DFT results

| compound | space group | case | measured | functional | remark | average volume per atom [Å^3/atom] |
|---|---|---|---|---|---|---|
| MgGa2Te4 | I422 | at 6 GPa | - | SevenNet-l3i5 (machine-learned potential) | - | 25.9 |
| C$_3$HfNTa$_4$ | Cm | - | - | r²SCAN | - | 12.3 |
| BiO$_6$Sr$_2$Zr | P2$_1$/c | uniaxially strained by -0.75% along [010] | - | PBEsol | - | 14.5 |
| C$_5$H$_7$F$_2$N$_5$ | Pnma | - | - | r2SCAN+D3(BJ)+SOC | - | 8.8 |
| Ca6SiGeO2 | P4/mmm | - | - | LDA | - | 19.5 |
| Ga$_2$TiZn | P4/mmm | - | - | r²SCAN | - | 14.8 |
| C$_2$H$_6$Hg | P2$_1$/c | under 1.5 GPa | - | rVV10 | - | 9.6 |
| AuF$_6$GaNa$_2$ | C2/m | biaxially strained by -1% in the (100) plane | - | PBEsol | - | 14.4 |
| AsClFe$_2$ | R3m | - | - | MACE-MPA-0 (machine-learned potential) | - | 17.2 |
| BiSbSeTe$_2$ | R3m | - | - | SCAN+rVV10 | - | 31.5 |
| GaYZn | Imm2 | - | - | PBEsol | - | 19.3 |
| CoSiV | P$\bar{6}$2m | - | CoSiV (Pnma): volume 12.23 Å³/atom (293 K, diffraction) | PBEsol | - | 11.7 |
| CdO$_2$Sr | P4/mmm | - | - | PBEsol | - | 14.9 |
| Ba$_2$Li$_2$S$_5$U | C2/m | - | - | PET-OMat-S+D3(BJ) (machine-learned potential) | - | 23.5 |
| C8H10 | P21/c | at 2 GPa | C8H10 (P21/c) at ambient pressure: volume 9.18 Å³/atom (160 K, diffraction) | HSE06+D3 | - | 7.6 |
| As$_3$Ge$_2$PZn$_2$ | P1 | uniaxially strained by -2% along [100] | - | PBEsol | - | 21.6 |
| trisilver phosphate | I$\bar{4}$2m | - | Ag3PO4 (P-43n): volume 13.68 Å³/atom (diffraction) | r²SCAN | - | 14.3 |
| Ti$_3$Zn | I4/mmm | - | - | PET-OMAD-S (machine-learned potential) | - | 15.6 |
| Mo$_4$NbNi | Cmmm | - | - | r²SCAN | - | 15.3 |
| CoGe$_2$RuY | I$\bar{4}$m2 | - | - | r²SCAN | - | 16.6 |
| Cs4Au2PSb | Amm2 | - | - | TM | - | 36.7 |
| CsH$_2$O$_8$P$_2$Sc | P2$_1$/c | uniaxially strained by +1.5% along [100] | unstrained CsH2O8P2Sc (P21/c): volume 12.88 Å³/atom (295 K, diffraction) | r2SCAN+D3(BJ) | - | 12.8 |
| Al$_4$Mo$_3$ | I4/mmm | - | - | PET-OMat-S (machine-learned potential) | - | 15.4 |
| dinickel germanide | P4/nmm | biaxially strained by +2% in the (001) plane | - | PBEsol | - | 12.3 |
| Ge$_{12}$SiSn | R3m | under 8 GPa | - | r²SCAN | - | 21.4 |
| HgSSeZn | P3m1 | - | - | PBEsol | - | 23.9 |
| PuAl2 | Fd-3m | - | - | MACE-MPA-0 (machine-learned potential) | not the ground state | 20.0 |
| Ca$_3$Pb$_{10}$Sr$_3$ | C2 | - | - | HSE12s | - | 32.5 |
| Au$_3$CuRe | C2/c | biaxially strained by -1% in the (100) plane | - | PBEsol | - | 15.4 |
| Co$_2$RhTa | P4/mmm | - | - | PBEsol | - | 12.5 |
| N$_6$TaTiZr$_4$ | Amm2 | biaxially strained by +2% in the (100) plane | - | PET-MAD-S 1.6 (machine-learned potential) | - | 11.7 |
| OSbTe | I4/mmm | - | - | r²SCAN | - | 22.2 |